Computed values

DFT-PBEsol run on titanite-type CaSi2O5 finished: calculated band gap = 4.9 eV
G₀W₀@r2SCAN, plus r2SCAN's shift by spin-orbit coupling run on Tl6SeI4 (space group P4/mnc, no. 128), structure relaxed with r2SCAN+rVV10 finished: calculated band gap = 2.2 eV; vs lab value: band gap 1.86 eV (tetragonal, direct)
r2SCANh run on Rb2Cu2TiS4 (space group P42/mcm) finished: calculated band gap = 2.5 eV; vs lab value: band gap 2.19 eV (optical absorption)
vdW-DF-cx run on NaCl-type SrS finished: calculated band gap = 2.4 eV; vs lab value: band gap 4.3 eV (rock salt, indirect)
an optimally tuned hybrid with spin-orbit coupling run on Ba3V2O8 (space group R-3m), on the r2SCAN structure finished: calculated band gap = 6.1 eV; vs lab value: optical gap 4.0 eV (rhombohedral, fundamental absorption boundary, optical absorption)
DFT-PBE run on rocksalt YN (space group Fm-3m, no. 225) finished: calculated band gap = 0.2 eV; vs lab value: band gap 1.5 eV
HSEsol run on Rb2CuCl4 (space group Cmce) finished: calculated band gap = 2.5 eV
r2SCAN, corrected for spin-orbit coupling run on HgCl (space group I4/mmm, no. 139) finished: calculated band gap = 2.9 eV; vs lab value: band gap 3.5 eV
HSEsol run on alpha-CsCl (space group Pm-3m) finished: calculated band gap = 6.5 eV; vs lab value: band gap 8.3 eV
evGW0 run on monazite-type SrSeO4, at the r²SCAN equilibrium geometry finished: calculated band gap = 7.8 eV
LAK run on Zn2MoO4(TeO3) (space group P21) finished: calculated band gap = 3.9 eV
G₀W₀@r2SCAN, plus r2SCAN's shift by spin-orbit coupling run on SrSn2Se4 (space group Fdd2, no. 43), structure relaxed with r2SCAN+rVV10 (remark: it relaxed far from the starting structure) finished: calculated band gap = 2.2 eV